Calculated properties

Within DFT (PBE), half-Heusler TiPtGe (+1% (111) biaxial strain) is found to have a calculated smallest direct gap of 1.687 eV.
SnGeSi2O8 (Cmm2) (-3% uniaxial strain along [100]) was studied in rigid-ion Morse (force field), where its energy relative to the unstrained cell equals 11.23 meV/atom and its uniaxial stress, positive in tension equals -13.03 GPa.
When InN (P63mc) is measured, the Debye temperature is 660 K (calorimetric, fit over narrow temperature range, heat capacity Debye fit). Within optB88-vdW, B1 InN is found to have a Poisson's ratio (Hill average) of 0.252, a longitudinal speed of sound in a polycrystal of 5.936 km/s, a transverse speed of sound in a polycrystal of 3.419 km/s and an elastic Debye temperature of 480.7 K.
Within DFT (PBE), orthorhombic CsPbClI₂ (Pmmm, no. 47) is found to have a hole mass (harmonic mean over directions) of 0.547 m_e, a shear modulus (Hill average) of 4.24 GPa, a Young's modulus (Hill average) of 11.61 GPa, a Poisson's ratio (Hill average) of 0.370 and a longitudinal speed of sound in a polycrystal of 2.116 km/s.
Within PBE+D3(BJ), orthorhombic AlB₃N₄ (Imm2, no. 44) (8 GPa) is found to have a longest distance from B to its first shell of neighbours of 1.563 Å and a change in volume of -13.81 %.
Within r2SCAN meta-GGA, rhombohedral lead cadmium telluride PbCdTe₂ (R-3m, no. 166) (-2.4% [0001] uniaxial strain) is found to have a lattice constant a of 4.497 Å, a lattice constant c of 21.32 Å, a density of 7.668 g/cm³, a mean distance to the nearest neighbour of 3.106 Å, a shortest distance from Te to its first shell of neighbours of 3.063 Å and a longest distance from Te to its first shell of neighbours of 3.234 Å.
Within r2SCAN meta-GGA, trigonal KPtS₆I (P312, no. 149) (-0.75% (10-10) biaxial strain) is found to have a calculated smallest direct gap of 0.324 eV.
When Mg (P63/mmc) is measured, the volume is 23.79 Å³/atom (diffraction). hcp Mg was studied in PET-OMAD-S (machine-learned potential), where its volume equals 22.4 Å³/atom.